Computed values

At the DFT (LDA) level, KCuO (I4/mmm) shows a calculated direct band gap of 1.360 eV.
According to HSE06@PBE, corundum-type rhodium(III) oxide (under biaxial strain of +1.5% in the (10-10) plane) has a calculated direct band gap of 2.156 eV. In the lab, unstrained Rh2O3 (III, Pbca) shows a band gap of 1.2 eV.
At the DFT (r2SCAN) level, monoclinic yttria (Y2O3) (P2_1/m, no. 11) shows a calculated direct band gap of 3.341 eV. Measurements on Y2O3 (Ia-3) find a band gap of 5.8 eV.
At the HSE06@PBE level, cadmium gallate spinel shows a calculated direct band gap of 3.072 eV. In the lab, CdGa2O4 (Fd-3m) shows a band gap of 3.5 eV (powder, diffuse reflectance).
According to HSE06@PBE, monoclinic As2Sb2SeTe5 (Pm, no. 6) (under biaxial strain of -1% in the (001) plane) (remark: doubtful: the k-points may have missed a band edge, or a crossing of bands) has a calculated direct band gap of 0.410 eV.
At the DFT-PBEsol level, a two-dimensional (2D) nanosheet of ordered InSe0.5S0.5 (isotropic in-plane strain of +1.5%) shows a calculated direct band gap of 1.588 eV.
According to GW (G₀W₀@PBE), InHF2 (P4/mmm) (-2.4% biaxial strain in the (001) plane) has a calculated direct band gap of 5.228 eV.
According to HSE03, orthorhombic Mg2Cd2S3Se (Cmmm, no. 65) (under biaxial strain of +2% in the (010) plane) has a calculated direct band gap of 0.773 eV.